Calculated properties

orthorhombic SmBS<sub>3</sub> (Pna2<sub>1</sub>, No. 33) by DFT (PBE) => atomic volume 20.1 A^3/atom [measured: volume 19.53 Å³/atom (298 K, diffraction)]
orthorhombic CsLuCdTe<sub>3</sub> (Cmcm, No. 63) by r2SCAN+rVV10 => magnetic moment 0.00 μB per atom
CsAlF4 (P4/mmm) by r2SCAN meta-GGA => atomic volume 15.0 A^3/atom [measured: CsAlF4 (P-62m): volume 16.12 Å³/atom (diffraction)]
hexagonal NaBaSb (P-62m, No. 189) by r2SCAN+rVV10 => enthalpy of formation -1.07 eV/atom
Sr2Co2O5 (Ima2) by r2SCAN meta-GGA => volumetric mass density 5.30 g cm⁻³, cohesive energy 5.13 eV/atom, total density of states (TDOS) at E<sub>F</sub> 0.19 per eV per atom
monoclinic CrVF<sub>4</sub> (C2/m, No. 12) by r2SCAN+U => magnetic moment 0.00 μB per atom
Fe3Ge (Pm-3m) by r2SCAN meta-GGA => E<sub>hull</sub> (compound itself excluded from the hull) -17 meV atom⁻¹, total density of states (TDOS) at E<sub>F</sub> 0.35 per eV per atom
monoclinic cadmium tetraphosphide (P2<sub>1</sub>/c, No. 14) by r2SCAN meta-GGA => magnetic moment 0.00 μB per atom
monoclinic Sr<sub>2</sub>MnO<sub>3</sub>(OH) (P2<sub>1</sub>, No. 4) by r2SCAN+U+rVV10 => calculated direct band gap 1.41 eV
tetragonal Fe<sub>2</sub>VF<sub>6</sub> (P4<sub>2</sub>/mnm, No. 136) by r2SCAN meta-GGA => calculated direct band gap 0.99 eV
hexagonal lithium borocarbide (P6<sub>3</sub>/mmc, No. 194) by HSE06 hybrid DFT => calculated direct band gap 1.95 eV
tetragonal Cr<sub>5</sub>MnB<sub>4</sub> (P4/m, No. 83) by DFT (PBE) => magnetic moment 0.00 μB per atom